First-principles data

Formula & Symmetry & Case & Functional & Remark & Result & measured \\
\hline
rock-salt aluminum nitride & - & - & DFT (PBEsol) & - & cell volume per atom 8.3 A^3/atom & AlN (P63mc): volume = 10.43 Å³/atom (diffraction) \\
Ba3Ca & Fm-3m & neutral Ca vacancy, 32-atom cell, Ba-rich & hybrid DFT (HSE06) & doubtful: it includes the strain energy of another functional's geometry & formation energy E_f 1.09 eV & - \\
Zn3Ta2O8 & C2/c & Sc substituting for Zn (site 2 of 2), 1 in 6 & HISS & - & calculated largest E_g near the Fermi energy 4.607 eV; calculated HOMO-LUMO energy gap ΔE_HL 1.690 eV; cell spin magnetic moment 1 μB & undoped Zn3Ta2O8 (C2/c): band gap = 4.5 eV (powder, UV-Vis diffuse reflectance) \\
tetragonal TiVSn(001) slab & I4/mmm, no. 139 & 14.3 Å film & HSE12s & - & D(E) averaged from about 0.2 eV below to about 0.2 eV above E_F 0.392 states/eV per atom & - \\
hexagonal Sr2Cu3Al6(10-10) slab & P-62m, no. 189 & 13.4 Å film & DFT (r2SCAN) & - & specific surface energy 0.91 J/m^2 & - \\
tetragonal SrLa2InN & P4/mmm, no. 123 & neutral strontium vacancy defect (Vac_Sr), 30-atom cell & hybrid DFT (HSE06) & - & D(E) averaged from about 0.4 eV below to about 0.4 eV above E_F 0.428 states/eV per atom & - \\
monoclinic niobium diarsenide & C2/m, no. 12 & chromium at the niobium position (Cr_Nb), 10% Cr & DFT (r2SCAN) & - & lattice parameter along the a axis 9.336 angstrom; b-axis length 3.408 angstrom; unit-cell edge length c 7.817 angstrom; average nearest-neighbor distance at the 11-coordinate dopant site 2.833 angstrom; per-atom volume change ΔV/V_0 -0.940 % & - \\
orthorhombic CuBiSF2 & Cmcm, no. 63 & - & DFT (PBEsol) & - & cell volume per atom 17.4 A^3/atom & - \\
tetragonal MnCo8 & I4/mmm, no. 139 & - & vdW-DF2 & - & calculated band gap 0.00 eV & - \\
Rh3BSn & I4/mcm & Sb substituting for Sn, 1 in 6 & rMS-RPBEl & doubtful: it includes the strain energy of another functional's geometry & energy of substitution 0.36 eV & - \\
trigonal CoAs2O6(10-11) slab & P-31m, no. 162 & 12.1 Å film & EV93 & not the ground state & largest single-site spin moment (m_max) 2.686 μB & - \\
FeNb2S6 & - & selenium at the sulfur position (Se_S) (site 1 of 3) in a sheet, 1 in 18 & vdW-DF-C09 & - & D(E) averaged from about 0.4 eV below to about 0.4 eV above E_F 0.419 states/eV per atom; near-E_F spin polarization -57.50 %; cell spin magnetic moment 6.351 μB; largest single-site spin moment (m_max) 2.194 μB & - \\
tetragonal Mg2Ni4C(001) slab & I4_1/amd, no. 141 & 16.8 Å film & DFT (PBEsol) & - & specific surface energy 1.49 J/m^2 & - \\
NbRhNi4 & F-43m & neutral Rh-on-Nb antisite, 24-atom cell, from the pure elements & MS2 & doubtful: it includes the strain energy of another functional's geometry & formation energy E_f 1.76 eV & - \\
hexagonal FeRhNi6 & P-6m2, no. 187 & neutral nickel vacancy defect (Vac_Ni) (site 1 of 2), 24-atom cell, from the pure elements & DFT (r2SCAN) & - & formation energy E_f 1.49 eV & - \\
HgO & P3221 & Sb substituting for Hg, 1 in 12 & r2SCAN+rVV10 & doubtful & energy of substitution -0.64 eV & - \\